With DFT-r2SCAN, we obtain for Gd3GaO6 (Cmc21) a magnetization M of 0.00 Bohr magnetons per atom.
Calculations on FeCl2 (C2/m) with r2SCAN+U+rVV10 yield a magnetization M of 0.00 Bohr magnetons per atom. Measurements on FeCl2 (R-3m) find a saturation moment per atom of 1.467 μB (single crystal, in a saturating field, 4.2 K, saturation magnetisation above the metamagnetic transition).
Calculations on CuVO$_{3}$F (P$\bar{1}$, #2) with DFT-r2SCAN yield a magnetization M of 0.00 Bohr magnetons per atom.
With DFT-r2SCAN, we obtain for Cr$_{3}$IrN (Pm$\bar{3}$m, #221) a magnetization M of 0.34 Bohr magnetons per atom.
With DFT-r2SCAN, we obtain for AuSiF$_{6}$ (P$\bar{1}$, #2) a magnetization M of 0.00 Bohr magnetons per atom.
Calculations on SrPd$_{4}$F$_{12}$ (Im$\bar{3}$, #204) with DFT-r2SCAN yield a magnetization M of 0.00 Bohr magnetons per atom.
Calculations on Rb$_{2}$Mn$_{3}$S$_{4}$ (Ibam, #72) with r2SCAN+rVV10 yield a magnetization M of 0.00 Bohr magnetons per atom.
Calculations on InGaVF$_{6}$ (P312, #149) with r2SCAN+U yield a magnetization M of 0.00 Bohr magnetons per atom.
Calculations on C$_{6}$H$_{18}$Cl$_{4}$MnN$_{2}$ (P2$_{1}$/c, #14) with r2SCAN+rVV10 yield a magnetization M of 0.00 Bohr magnetons per atom.
With DFT-r2SCAN, we obtain for AgCuVO4 (Pnma) a magnetization M of 0.00 Bohr magnetons per atom.
Calculations on BaMnAsF (P4/nmm, #129) with DFT-r2SCAN yield a magnetization M of 0.00 Bohr magnetons per atom.
Calculations on CeMnAsO (P4/nmm) with DFT-r2SCAN yield a magnetization M of 0.00 Bohr magnetons per atom.
Calculations on BiMg2FeO6 (R3) with r2SCAN+U yield a magnetization M of 0.00 Bohr magnetons per atom.
With r2SCAN+U, we obtain for Sr$_{3}$TiTaO$_{7}$ (Imm2, #44) a magnetization M of 0.06 Bohr magnetons per atom.
Calculations on Ca$_{6}$In$_{2}$O (Fm$\bar{3}$m, #225) with DFT-r2SCAN yield a magnetization M of 0.20 Bohr magnetons per atom.
With r2SCAN+U+rVV10, we obtain for Cs$_{2}$NaVCl$_{6}$ (Fm$\bar{3}$m, #225) a magnetization M of 0.20 Bohr magnetons per atom.